Computed values

Experimentally, SiO2 (phase not stated) has an electron affinity of 0.9 eV. Within MS2, α-cristobalite SiO2 (100) (4.9 Å slab) is found to have an E_vac − E_CBM of 2.47 eV.

Experimentally, MgO (Fm-3m) has a volume of 9.28 Å³/atom (77 K, diffraction). Within r2SCAN+D4, wurtzite MgO (P63mc) is found to have a cell volume per atom of 11.7 A^3/atom.

Within GFN1-xTB (tight binding), cubic ordered Sn0.375Si0.125Ge0.5 (P-43m, #215) is found to have a cell volume per atom of 26.7 A^3/atom.

Within AM05, wurtzite Si0.5Ge0.5 (10-10) (d_slab = 10.1 Å, hydrogen termination) is found to have an IP of 4.27 eV.

Within DFT (PBE), tetragonal LaNiBP (100) (P4/nmm, #129) (6.0 Å slab) (remark: doubtful: it includes the strain energy of another functional's geometry) is found to have a specific surface energy of 1.28 J/m2.

A sheet of TiPI (P3m1) (1 layer) was studied in DFT (r2SCAN), where its calculated bandgap energy equals 1.03 eV.

Within DFT (PBE), the (110) surface of CoNiCu (I4mm) (8.7 Å film) is found to have a density of states N(E) averaged over approximately E_F ± 0.2 eV of 0.977 states/eV per atom, a spin polarisation in the vicinity of the Fermi level of -66.64 % and a largest local magnetic moment (spin contribution) of 1.907 μB.

V_S⁰ (site 3 of 3) in monoclinic Mo4GaSe4S4 (Cm, #8) (calculated in a cell of 26 atoms) was studied in DFT (PBEsol) (remark: doubtful), where its density of states N(E) averaged over approximately E_F ± 0.4 eV equals 0.368 states/eV per atom and its spin polarisation in the vicinity of the Fermi level equals -6.38 %.

Within PET-MAD-S 1.6 (machine-learned potential), a neutral B vacancy (site 3 of 4) in WCrB8 (C2/m) (30-atom cell, from the pure elements) is found to have a ΔE_f of 2.13 eV.

A 2D sheet of monoclinic HfSnSe4 (P2/m, #10) (thickness 1 layer) was studied in PBE+D3(BJ), where its mean NN distance equals 2.691 Å, its geometric thickness (center to center of the outermost atoms) equals 3.200 Å, its unit cell dimension a equals 3.733 Å and its length of lattice vector b equals 6.670 Å.

Experimentally, Co3Sn2S2 (R-3m) has an ordered moment of 0.269 μB (rhombohedral shandite-type kagome, for Co, 2 K, neutron powder diffraction). Within DFT (PBE), shandite Co3Sn2S2 is found to have a largest local magnetic moment (spin contribution) of 0.361 μB.

Within rSCAN, the (010) surface of Ge2Sc2SeTe4 (Cm) (11.5 Å film) is found to have a calculated bandgap energy of 1.32 eV.

As measured, CdI2 (R3m) has a = 4.24, c = 123.03 Å (diffraction). As measured, CdI2 (α (C6), P-3m1) has a density of 5.67 g/cm³. CdI2 (R3m) was studied in PBE+D3(BJ), where its unit cell dimension a equals 4.249 Å, its lattice constant c equals 122.5 Å, its calculated density equals 5.717 g cm⁻³, its mean NN distance equals 3.001 Å and its average interlayer distance d equals 6.805 Å.

w-InN (11-20) (7.1 Å slab) was studied in DFT (PBE), where its mean NN distance equals 2.123 Å, its slab thickness between the outermost nuclei equals 5.465 Å and its separation of the closest pair of atoms equals 2.086 Å.

hexagonal Na3Sb (0001) (19.1 Å slab) was studied in DFT (PBE), where its specific surface energy equals 0.26 J/m2.

Within HSE06@PBE, tetragonal Ga2AlP3 (100) (I-4m2, #119) (7.7 Å slab) is found to have a calculated bandgap energy of 2.00 eV.

K5Ca2P3 (I4/mmm) was studied in MACE-MPA-0+D3(BJ) (machine-learned potential), where its c44 equals 16.21 GPa, its VRH Poisson's ratio equals 0.235, its longitudinal sound speed in the polycrystalline material equals 4.893 km s⁻¹, its isotropic aggregate V_S equals 2.879 km s⁻¹ and its θ_D from the mean sound velocity equals 308.8 K.

In experiments on ZnO (P63mc), the volume is 11.80 Å³/atom (diffraction). B3 ZnO was studied in DFT (PBEsol), where its cell volume per atom equals 11.8 A^3/atom.

Experimentally, undoped CdGa2Se4 (I-4) has a band gap of 2.47 eV (powder, 295 K, diffuse reflectance). Within PBEsol+D3, V_Ga⁰ (site 1 of 2) in defect chalcopyrite CdGa2Se4 (calculated in a cell of 35 atoms) (remark: doubtful) is found to have a calculated width of the largest electronic gap close to E_F of 0.290 eV.

orthorhombic ordered Sc0.5In0.5N (Pmmn, #59) was studied in DFT-LDA, where its static k value equals 40.0.

Measurements on Mn2Fe3 (alloy, Fm-3m) find a bulk modulus of 123 GPa (293 K, ultrasonic pulse-echo overlap). monoclinic Mn2Fe3 (C2/m, #12) was studied in SevenNet-0 (machine-learned potential), where its incompressibility equals 277 GPa.

Within DFT (PBE), a neutral Li interstitial in YAlO3 (R3) (40-atom cell) is found to have a total magnetic moment per cell of 1 μB and a largest local magnetic moment (spin contribution) of 0.261 μB.

Ba_Sr in rhombohedral SrNb3O6 (R3m, #160) (substitution level 1/7) was studied in vdW-DF-C09, where its density of states N(E) averaged over approximately E_F ± 0.4 eV equals 0.430 states/eV per atom.

tetragonal VTaC2 (110) (P4/mmm, #123) (10.9 Å slab) was studied in DFT (PBE), where its calculated bandgap energy equals 0.00 eV.